Computed values

Compound & Symmetry & Case & Functional & Remark & Result & experiment \\
\hline
rutile-type TiO₂ with 1 Al on the Ti sublattice and 1 F on the O sublattice per 8-formula-unit cell & - & lowest arrangement found, (101) film clamped to the lattice of IrO2, space group P1, the ideal rutile cell's axes & PBEsol & not checked against measurements; for one orientation of the dopants & lattice constant a 4.628 Å; lattice constant b 4.473 Å; lattice constant c 2.944 Å; volume per formula unit 30.47 Å³; largest deviation of a cell angle from 90° 0.9 degrees & - \\
rocksalt-structured Al₀.₇₅Sc₀.₂₅N with 2.08% of its cation sites taken by Ca and 2.08% by Hf & - & stress-free, one quasi-random Al34Sc12HfCaN48 cell & r2SCAN+rVV10 & not checked against measurements & lattice constant a 4.203 Å & - \\
Ba1 Ge3 Pt1 & I4mm & - & r²SCAN & - & lattice constant a 4.593 Å; lattice constant c 10.269 Å & a = 4.564, c = 10.234 Å (293 K, Guinier powder XRD) \\
Ba-alloyed SrTiO₃ perovskite with 3 Ba on the Sr sublattice per 4 formula units & - & lowest arrangement found, (001) film at -3% biaxial strain, space group P4mm, pseudocubic axes a ≤ b & PBEsol & not checked against measurements; for one orientation of the dopants & lattice constant a 3.847 Å; lattice constant b 3.847 Å; lattice constant c 4.161 Å; volume per formula unit 61.57 Å³; mean bond angle at the anions that join octahedra 171.6 degrees & - \\
cerium-doped ZrO₂ in the polar Pca2_1 phase, Ce on 6.25% of cation sites & - & (111) film at +1% biaxial strain, one quasi-random Zr30Ce2O64 cell & PBEsol & not checked against measurements & lattice constant a 5.294 Å; lattice constant b 5.100 Å; lattice constant c 5.116 Å & - \\
rutile TiO₂/HfO₂ (001) superlattice & - & 3 and 1 cation planes in turn, stress-free, space group Imma, the ideal rutile cell's axes a ≤ b & PBEsol & not checked against measurements & lattice constant a 4.664 Å; lattice constant b 4.664 Å; lattice constant c 3.020 Å; volume per formula unit 32.83 Å³; largest deviation of a cell angle from 90° 1.2 degrees & - \\
B3-type ZnO with Be at 16.7% cation-site occupancy & - & stress-free, one quasi-random Zn40Be8O48 cell & PBEsol & not checked against measurements & lattice constant a 4.416 Å & - \\
Hf2Hg & I4/mmm & - & r²SCAN & the lattice has imaginary phonons at 295 K in one or more functionals & lattice constant a 3.340 Å; lattice constant c 11.565 Å & a = 3.345, c = 11.496 Å (MoSi2 type) \\
AlB2-type niobium diboride & - & - & PBEsol & - & lattice constant a 3.096 Å; lattice constant c 3.288 Å & a = 3.089, c = 3.303 Å (AlB2 type (C32), ideal composition, X-ray diffraction) \\
magnesium- and zirconium-codoped wurtzite AlN, with 8.33% and 8.33% of cation sites occupied, respectively & - & (0001) film at -3% biaxial strain, one quasi-random Al40Mg4Zr4N48 cell & r²SCAN & not checked against measurements & lattice constant a 3.083 Å; lattice constant c 5.117 Å & - \\
B2 Rh3 Y1 & P6/mmm & - & r²SCAN & - & lattice constant a 5.388 Å; lattice constant c 3.122 Å & - \\
In-substituted polar orthorhombic ZrO₂ with In on 6.25% of cation sites and 1.56% of the O sites vacant to compensate it & - & stress-free, one quasi-random Zr30In2O63 cell & LDA & not checked against measurements & lattice constant a 5.212 Å; lattice constant b 5.025 Å; lattice constant c 5.050 Å & - \\
Sc-substituted wurtzite AlN (20.8% cation-site substitution) & - & stress-free, one quasi-random Al38Sc10N48 cell & r2SCAN+rVV10 & - & lattice constant a 3.198 Å; lattice constant c 5.005 Å & - \\
zinc- and silicon-codoped wurtzite GaN, with 4.17% and 4.17% of cation sites occupied, respectively & - & stress-free, one quasi-random Ga44Zn2Si2N48 cell & r2SCAN+rVV10 & not checked against measurements & lattice constant a 3.169 Å; lattice constant c 5.164 Å & - \\
YNiC2 & Amm2 & axes a < b < c & r²SCAN & the lattice has imaginary phonons at 295 K in one or more functionals & lattice constant a 3.612 Å; lattice constant b 4.483 Å; lattice constant c 5.981 Å & a = 3.572, b = 4.507, c = 6.032 Å (single crystal, 320 K, single-crystal X-ray diffraction, on the paper's own axes) \\
Be-substituted wurtzite ZnO (8.33% cation-site substitution) & - & (0001) film at +1% biaxial strain, one quasi-random Zn44Be4O48 cell & PBEsol & not checked against measurements & lattice constant a 3.214 Å; lattice constant c 5.089 Å & - \\
lithium- and phosphorus-codoped wurtzite AlN, with 16.7% and 16.7% of cation sites occupied, respectively & - & stress-free, one quasi-random Al32Li8P8N48 cell & PBEsol & not checked against measurements & lattice constant a 3.100 Å; lattice constant c 4.925 Å & - \\
La-substituted wurtzite Al₀.₆₇Sc₀.₃₃N (8.33% cation-site substitution) & - & (0001) film at 0% biaxial strain, one quasi-random Al28Sc16La4N48 cell & r2SCAN+rVV10 & not checked against measurements & lattice constant a 3.329 Å; lattice constant c 5.099 Å & - \\
lanthanum-substituted HfO₂ in the ferroelectric o-phase (Pca21) with a cation doping level of 6.25%, a compensating vacancy concentration of 1.56% of O sites and sequential dopant filling of adjacent (001) cation layers & - & stress-free, Hf30La2O63 cell & LDA & not checked against measurements & lattice constant a 5.202 Å; lattice constant b 5.012 Å; lattice constant c 5.028 Å & - \\
layered hexagonal ZnO co-doped with 4.17 cat% Li and 4.17 cat% Ga, held flat & - & stress-free, one quasi-random Zn44Li2Ga2O48 cell & r2SCAN+rVV10 & not checked against measurements & lattice constant a 3.406 Å; lattice constant c 4.431 Å & - \\
AuCd-type MoIr & - & axes b < a < c & RPBE & - & lattice constant a 4.472 Å; lattice constant b 2.786 Å; lattice constant c 4.865 Å & a = 4.429, b = 2.752, c = 4.804 Å (polycrystal, X-ray powder diffraction, on the paper's own axes) \\
zinc blende AlN co-doped with 25% Mg and 25% Hf on the cation sites & - & stress-free, one quasi-random Al24Mg12Hf12N48 cell & r²SCAN & not checked against measurements & lattice constant a 4.596 Å & - \\
Na-substituted wurtzite ZnO, 4.17% on cation sites, with 2.08% of O sites vacant to compensate & - & stress-free, one quasi-random Zn46Na2O47 cell & HSE06 & not checked against measurements & lattice constant a 3.269 Å; lattice constant c 5.239 Å & - \\
layered hexagonal (held flat) GaN with O on 12.5% of the anion sites and compensating vacancies on 4.17% of the cation sites & - & stress-free, Ga46N42O6 cell & r2SCAN+rVV10 & not checked against measurements & lattice constant a 3.304 Å; lattice constant c 4.648 Å & - \\